Ta₄WC₅ in Immm, (0 1 0) slab, 6.6 Å slab by DFT (PBEsol) → density of states within about 0.2 eV of the Fermi level 0.461 states/eV per atom
TiSn₃O₈ in C222, neutral F interstitial, 36-atom supercell by r²SCANh (remark: doubtful) → calculated widest gap near the Fermi level 2.509 eV
MnFeCo in Fmm2 by DFT (PBEsol) (remark: doubtful) → energy of formation 0.10 eV/atom
GaAlB₂N₄ in P3m1, (112̄0) slab, 5.7 Å slab by AM05 (remark: doubtful: it includes the strain energy of another functional's geometry) → surface energy 0.83 J/m2
Pb4TeSSe2 in I4/mmm by LAK → energy of formation -0.65 eV/atom
Sr in Fm3̄m by r²SCAN+D3(BJ) → bulk modulus 13 GPa; vs lab value: bulk modulus 12 GPa (fcc)
Ta2NbN3 in Imm2, (010) surface, 9.0 Å film by PW91 (remark: doubtful: it includes the strain energy of another functional's geometry) → surface energy 3.22 J/m2
SnGeSb₂ in R3m by DFT (PBEsol) (remark: doubtful) → density of states within about 0.4 eV of the Fermi level 0.351 states/eV per atom
Na₂Au₂PbGe in Cm by DFT (PBE) (remark: without LO-TO splitting) → top optical phonon 177 cm-1
zinc-blende ZnSe in F4̄3m by DFT (PBEsol) → volume 22.4 Å³/atom; vs lab value: volume 22.76 Å³/atom (diffraction)
InTe in P6₃/mmc, neutral Te vacancy, supercell of 32 atoms, under tellurium-rich conditions by DFT-LDA (remark: doubtful: it includes the strain energy of another functional's geometry) → defect formation energy 2.38 eV
Mn₂ZnAl in P4/mmm by DFT (PBEsol) → density of states within about 0.2 eV of the Fermi level 0.692 states/eV per atom, mean Fermi velocity 3.665 10⁵ m/s, spin polarisation near the Fermi level -47.71 %, shear modulus (Hill average) 78.59 GPa, Young's modulus (Hill average) 197.0 GPa, elastic constant C11 259.5 GPa
VN in F-43m, (110) surface, 7.7 Å film by DFT (PBEsol) → work function 4.50 eV; vs lab value: VN (Fm-3m): work function 3.56 eV
SiO₂ in Imma, neutral O vacancy (site 1 of 3), supercell of 36 atoms, under oxygen-rich conditions by DFT (PBE) → defect formation energy 5.19 eV
GeSi3C3Sn in Pm by DFT (r2SCAN) → density of states within about 0.4 eV of the Fermi level 0.066 states/eV per atom
TiPdSi₂ in P2₁/m, (0 1 0) slab, 3.5 Å slab by DFT (PBEsol) → work function 4.60 eV
RbGaF₄ in I4̄m2 by PET-MAD-S 1.6 (machine-learned potential) → energy of formation -2.93 eV/atom
Sn₂SiGe₃ in P3m1, neutral O interstitial, 24-atom supercell, referenced to the pure elements by DFT (PBE) (remark: doubtful: it includes the strain energy of another functional's geometry) → defect formation energy -1.82 eV
Cs2LiInCl4 in P4mm, S substituting for Cl (next to 1 Li), 1 in 16 by DFT (PBEsol) → net spin moment of the cell 1 μB, largest spin moment on one atom 0.403 μB
Co₂AgCu in P4mm by EAM (force field) → shear modulus (Hill average) 44.53 GPa, Young's modulus (Hill average) 120.3 GPa, elastic constant C11 202.0 GPa, elastic constant C12 76.35 GPa, elastic constant C13 122.9 GPa, elastic constant C33 166.6 GPa
TiO₂ in P3₂21 by SevenNet-l3i5+D3(BJ) (machine-learned potential) → volume 16.9 Å³/atom; vs lab value: TiO2 (P42/mnm): volume 10.39 Å³/atom (diffraction)
YTaO₄ in P2/c, (0 1 0) slab, 5.4 Å slab by DFT-LDA → electron affinity 3.25 eV
AuCuSb in Pmm2, (0 1 0) slab, 10.5 Å slab by WC → work function 4.55 eV
PtNi₃Si₄ in Pm, neutral Pt antisite on the Ni site (site 3 of 3), 32-atom supercell, referenced to the pure elements by DFT (PBEsol) → defect formation energy -0.10 eV
NbMnGe₄, (100)-oriented slab, film thickness ca. 8 Å, Miller indices {001} in the underlying tetragonal lattice, Pb substitution at the outermost Ge positions by DFT (r2SCAN) (remark: doubtful) → work function 4.29 eV
ZrGeSi in Fdd2, (010) surface, 9.1 Å film by DFT (PBEsol) (remark: doubtful: it includes the strain energy of another functional's geometry) → surface energy 1.79 J/m2
MoTe₂, substitutional Sb on the Te site in a sheet, with 4.17% antimony by DFT (PBEsol) (remark: doubtful) → calculated widest gap near the Fermi level 1.075 eV
ZnIn₂TeSe₃ in Cm by PET-OMat-S (machine-learned potential) → shear modulus (Hill average) 16.09 GPa, Young's modulus (Hill average) 40.62 GPa, highest zone-centre vibration of the computed cell 197.8 cm⁻¹, energy of mixing from ZnIn2Se4 and ZnIn2Te4 in the I-42m structure 5.311 meV/atom, Poisson's ratio (Hill average) 0.262, longitudinal speed of sound in a polycrystal 3.110 km/s
cubic HgTe in F4̄3m, (1 1 0) slab, 7.0 Å slab by DFT (PBEsol) → electron affinity 4.13 eV; vs lab value: HgTe (F-43m): electron affinity 5.5 eV
Pb₃ZrTi₂O₉ in Pmm2 by PW91 → calculated widest gap near the Fermi level 2.063 eV, calculated gap between filled and empty levels 2.063 eV
Al7GaP4As4 in Pmm2, neutral P vacancy (next to 3 Al and 1 Ga), 32-atom cell, from the pure elements by DFT-LDA (remark: doubtful: it includes the strain energy of another functional's geometry) → defect formation energy 4.27 eV
Na₃InCo₂O₆ in C2/m by DFT (PBEsol) → transverse speed of sound in a polycrystal 3.652 km/s, elastic Debye temperature 554.8 K